Computed values

| crystal | symmetry | case | theory | remark | volume [Å³/atom] | experiment |
|---|---|---|---|---|---|---|
| C49 titanium disilicide | Cmcm | +2% uniaxial deformation along [010] | DFT-PBE | - | 14.5 | unstrained TiSi2 (Fddd): volume = 14.14 Å³/atom (diffraction) |
| LaRu2Ge2 | I4/mmm | - | PET-OMat-S (machine-learned potential) | - | 19.1 | - |
| TiTa3Co8 | P-4m2 | biaxial ε∥ = -1%, (001) plane | PET-OMat-S (machine-learned potential) | - | 12.4 | - |
| K2SbNbS6 | P4/m | at 6 GPa | DFT-PBE | - | 22.1 | - |
| PdNiIn3 | P3m1 | +0.75% uniaxial deformation along [11-20] | DFT-PBEsol | - | 18.6 | - |
| Zn2PI | P3m1 | - | PBE+D3(BJ) | - | 25.2 | - |
| MgZn2O3 | I-4m2 | +2.4% biaxial strain in the (001) plane | DFT-PBEsol | - | 11.9 | - |
| RuCoPtSi6 | Imm2 | biaxial ε∥ = -0.5%, (100) plane | CHGNet 0.3.0 (machine-learned potential) | doubtful: it relaxed to a cell whose proportions differ from the given one's by over 8% | 14.4 | - |
| calcite calcium carbonate | - | - | optB88-vdW | - | 12.4 | volume = 12.26 Å³/atom (diffraction) |
| antiperovskite Mn3GaC | Pm-3m | - | WC | - | 10.8 | volume = 11.83 Å³/atom (diffraction) |
| B2 AuZn | Pm-3m | at 5 GPa | PET-OMat-S (machine-learned potential) | - | 15.5 | AuZn (Pm-3m) at ambient pressure: volume = 16.23 Å³/atom (diffraction) |
| PbFeO2 | P4/mmm | - | SevenNet-l3i5 (machine-learned potential) | doubtful: it relaxed to a cell whose proportions differ from the given one's by over 8% | 14.9 | - |
| silver metaphosphate (AgPO3) | R3m | - | DFT-PBE | - | 16.1 | AgPO3 (P21/c): volume = 13.11 Å³/atom (diffraction) |
| HfSi2O6 | C222 | at 3 GPa | PBEsol+U | - | 16.4 | - |
| beta-silicon nitride | - | biaxial ε∥ = -1.5%, (0001) plane | GFN1-xTB (tight binding) | - | 11.1 | unstrained Si3N4 (P63/m): volume = 10.39 Å³/atom (150 K, diffraction) |
| HfTiBN | R3m | biaxial ε∥ = -0.5%, (0001) plane | PET-MAD-S 1.6 (machine-learned potential) | - | 11.6 | - |
| ordered KCl0.5Br0.5 | Cm | - | DFT-r2SCAN | - | 33.5 | - |
| zinc-blende gallium phosphide | - | - | vdW-DF-C09 | - | 20.7 | volume = 20.24 Å³/atom (diffraction) |
| Ga5P2As2Sb | R3m | biaxial ε∥ = +1.5%, (0001) plane | DFT-PBE | - | 24.3 | - |
| MgS | P3m1 | - | DFT-PBE | - | 23.1 | MgS (Fm-3m): volume = 17.61 Å³/atom (diffraction) |
| KLiSe2 | P63/mmc | - | DFT-PBEsol | - | 26.9 | - |
| germanium nitride (Ge3N4) | I-43d | biaxial ε∥ = -1.5%, (110) plane | MACE-MPA-0 (machine-learned potential) | - | 11.5 | - |
| ordered Zr0.25Ti0.75O2 | P-4m2 | biaxial ε∥ = +1.2%, (001) plane | rigid-ion Morse (force field) | - | 12.4 | - |
| Sr2SnS4 | Ama2 | +1.2% biaxial strain in the (010) plane | DFT-PBEsol | - | 26.6 | unstrained Sr2SnS4 (Ama2): volume = 26.61 Å³/atom (diffraction) |